DFT results

Q: What does PBEsol give for tetragonal TaZr2GeO8 (space group P-4m2) (remark: doubtful)?
A: The average DOS within approximately ±0.4 eV of the Fermi level is 0.200 states/eV per atom.

Q: What does LDA give for trigonal Ag5CuSn6 (space group P-3m1) (-1% (0001) biaxial strain)?
A: The average DOS within approximately ±0.4 eV of the Fermi level is 0.334 states/eV per atom and the average in-plane stress (σxx + σyy)/2 (tensile > 0) is -1.645 GPa.

Task: estimate the PBEsol result for L10 CoPt (alternating spin-up and spin-down (001) planes).
Answer: average DOS within approximately ±0.4 eV of the Fermi level 1.357 states/eV per atom and maximum site-projected spin moment 1.917 Bohr magnetons
In the lab, CoPt (P4/mmm) shows an ordered moment of 1.7 μB (for Co, on a powder).

Task: estimate the PBEsol result for ZrNbO4 (space group P21/m) (at 6 GPa) (remark: doubtful).
Answer: average DOS within approximately ±0.4 eV of the Fermi level 0.550 states/eV per atom

Task: estimate the WC result for cubic nickel cobalt sulfide (NiCo2S4) (space group Fd-3m).
Answer: average DOS within approximately ±0.4 eV of the Fermi level 0.568 states/eV per atom

Q: What does rev-vdW-DF2 give for monoclinic WZr2SnSe8 (space group Pm) (P = 4 GPa)?
A: The average DOS within approximately ±0.4 eV of the Fermi level is 0.338 states/eV per atom.

Task: estimate the WC result for bismuth-I (remark: doubtful).
Answer: average DOS within approximately ±0.4 eV of the Fermi level 0.170 states/eV per atom

Q: What does PBEsol give for hexagonal ScMn6Sn3Si3 (space group P-6m2) (-1.2% (0001) biaxial strain)?
A: The average DOS within approximately ±0.4 eV of the Fermi level is 0.636 states/eV per atom, the spin polarisation of the electronic states near the Fermi level is 12.82 %, the maximum site-projected spin moment is 2.025 Bohr magnetons, the elastic strain energy is 4.559 meV/atom and the average in-plane stress (σxx + σyy)/2 (tensile > 0) is -3.953 GPa.